Simulation summary

ScWB4 in Pbam by HSE06 -> theoretical energy gap 0.32 eV
magnesium gallium tin nitride MgGa2SnN4 in Pmn2_1, #31 by r2SCAN -> volume 12.6 Å^3/atom
PbSiF6 in C2/c by DD-RSH-CAM with spin-orbit coupling -> theoretical energy gap 9.28 eV
LiHf4Al4C7 in P-3m1 by r2SCAN -> volume 11.8 Å^3/atom
Al5O3(PO4)3 in C2, #5 by r2SCAN -> shear modulus 39 GPa, E-modulus 93 GPa
OsGa2 intermetallic in Fddd, #70, temperature: 300 by Boltzmann equation in PET-MAD, on a structure that the potential relaxed and DFT didn't -> off-diagonal share of the lattice thermal conductivity at 300 K in an MLIP-based BTE calculation 3.04 %, relative weight of the four-phonon channel in the scattering of phonons that carry heat, from MLIP-based Boltzmann transport at 300 K 6.6 %, phonon MFP at 50% of cumulative κ_L at 300 K from the Boltzmann transport equation with an MLIP 26.6 nm, a-axis lattice thermal conductivity at 300 K (BTE, machine-learned potential) 6.80 W/(m K), κ_lat along the b axis at 300 K from the phonon Boltzmann equation with a machine-learned potential 8.27 W/(m K), phonon thermal conductivity along the c axis at 300 K from the BTE with an ML potential 10.17 W/(m K)
CaCo2Sb2O8 in Cmce, #64 by r2SCAN+U -> net spin moment 0.00 μ_B/atom
strontium platinum arsenide SrPt2As2 in Pbcn, #60 by HSE06 -> theoretical E_g (direct) 1.21 eV, ρ 9.51 g/cc, energy relative to the most stable decomposition products 18 meV/atom
CsRbSiO3 in C2/m by PBE0 -> net spin moment 0.00 μ_B/atom
Cd2Zn3InGa4As5S5 in Pmm2, #25 by HSE06 (remark: or more) -> largest eigenvalue of the HSE06 hole effective mass tensor 50 mₑ
zinc-blende Sn0.5Si0.5, temperature: 300 by Boltzmann equation in the hybrid HSE06 -> orientation-averaged phonon thermal conductivity at 300 K calculated with the HSE06 hybrid functional 88.1 W/(m K), smallest principal value of the HSE06 BTE lattice thermal conductivity tensor at 300 K 88.12 W/(m K), lattice thermal conductivity anisotropy ratio κ_max/κ_min at 300 K (BTE, HSE06) 1.00, mean relative phonon linewidth at 300 K (BTE, HSE06) 0.12 %, HSE06 BTE fraction of phonon thermal conductivity arising from intermode tunneling at 300 K 0.32 %
cadmium nickel manganese oxide Cd2NiMnO4 in P2/c, #13 by r2SCAN+U -> net spin moment 0.00 μ_B/atom
Bi3As in R-3m by r2SCAN, intrinsic part, bands filled at 300 K -> σ_SH (r2SCAN, spin ∥ spin current) 177 ħ/e S/cm, σ_SH (r2SCAN) 909 ħ/e S/cm
Ga3Ge2As3H4Cl4 in P3m1 by r2SCAN -> theoretical E_P at the smallest direct gap 6.62 eV
Zn3GaAsS3 in Pmm2 by r2SCAN+rVV10 -> theoretical energy gap 1.81 eV
Fe4Co3Ni intermetallic in Im-3m, #229 by r2SCAN -> net spin moment 2.29 μ_B/atom
NdO in Fm-3m by r2SCAN -> ρ 8.37 g/cc, total density of states (TDOS) at E_F 0.387 per eV per atom
magnesium aluminum titanium oxide MgAl2TiO6 in R3, #146, temperature: 300, grain: 20 by Boltzmann equation in PET-MAD, on a structure that the potential relaxed and DFT didn't -> off-diagonal share of the lattice thermal conductivity at 300 K in an MLIP-based BTE calculation 4.14 %, relative weight of the four-phonon channel in the scattering of phonons that carry heat, from MLIP-based Boltzmann transport at 300 K 2.9 %, phonon MFP at 50% of cumulative κ_L at 300 K from the Boltzmann transport equation with an MLIP 33.2 nm, a-axis lattice thermal conductivity at 300 K (BTE, machine-learned potential) 13.31 W/(m K), κ_lat along the b axis at 300 K from the phonon Boltzmann equation with a machine-learned potential 13.31 W/(m K), phonon thermal conductivity along the c axis at 300 K from the BTE with an ML potential 11.40 W/(m K)
KMn2HTe2 in Pmmn, #59 by r2SCAN+rVV10 -> net spin moment 0.00 μ_B/atom
beryllium tungsten nitride Be3WN4 in Pmn2_1, #31, temperature: 300 by r2SCAN -> lattice thermal conductivity along the most conductive direction at 300 K (BTE, r2SCAN) 31.66 W/(m K), isotopically pure average lattice thermal conductivity at 300 K (r2SCAN, BTE) 30.20 W/(m K), r2SCAN BTE 4ph share of heat-carrying phonon scattering at T = 300 K 2.7 %, phonon MFP at 50% of cumulative κ_L at 300 K from the Boltzmann transport equation with r2SCAN 119.5 nm, a-axis lattice thermal conductivity at 300 K (r2SCAN, phonon BTE) 31.66 W/(m K), b-axis lattice thermal conductivity at 300 K from the Boltzmann transport equation with r2SCAN 26.12 W/(m K)
Na14Cu7Ti5Sn2O28 in C2/m, #12 by derived from displacements and Berry phases for the dielectric response (r2SCAN+U) -> lowest polar phonon frequency 145 1/cm
rubidium oxide Rb2O in P-3m1, #164 by optB86b-vdW -> E_form -1.05 eV per atom; vs expt.: Rb2O (Fm-3m): formation enthalpy -78.9 kcal/mol (marked doubtful in source)
CuPd3O6 in Cmmm by r2SCAN+U -> volume 10.9 Å^3/atom
strontium yttrium nitride Sr2YN2 in Pmmn, #59 by r2SCAN -> theoretical energy gap 0.00 eV
LaRh3Ga2 intermetallic in P6/mmm, #191 by r2SCAN -> E_form -0.87 eV per atom
LaNbO4 in Cmc21 by r2SCANh -> net spin moment 0.00 μ_B/atom
Nb3Ir4In2Sb3 in P-43m by r2SCAN -> electronic contribution to the dielectric constant from r2SCAN 19.50
copper telluride CuTe5 in P-3m1, #164 by r2SCAN, intrinsic part, bands filled at 300 K -> σ_SH (r2SCAN, spin ∥ spin current) 203 ħ/e S/cm, σ_SH (r2SCAN) 330 ħ/e S/cm
KBeBAs2 in I-4m2 by HSE06 -> theoretical energy gap 0.32 eV
MgCd5As4 in Ibca, temperature: 300 by Boltzmann equation in r2SCAN+rVV10 -> BTE-calculated mean phonon thermal conductivity κ_ph at 300 K using the r²SCAN functional 0.45 W/(m K), worst-direction phonon thermal conductivity k_ph at 300 K (Boltzmann transport, r2SCAN) 0.41 W/(m K), ratio of maximum to minimum directional lattice thermal conductivity at 300 K from the Boltzmann transport equation with the r2SCAN functional 1.22, r2SCAN+vdW average phonon linewidth-to-frequency ratio at 300 K 5.7 %, wave-like tunneling fraction of the lattice thermal conductivity at 300 K from r2SCAN with van der Waals corrections 56 %
L12 Fe3Pd by r2SCAN -> volume 13.0 Å^3/atom; vs expt.: volume 13.91 Å³/atom (diffraction)
ZrPtCd2 in Fm-3m by HSE06 -> E_form -0.32 eV per atom